{"compound": "ZrAl2", "space_group": "Fd-3m", "method": "DFT-r2SCAN", "formation energy [eV/atom]": -0.61, "observed": "ZrAl2 (P63/mmc): formation enthalpy = -147 kJ/mol (298.15 K, value recommended from a review of earlier thermodynamic measurements)"}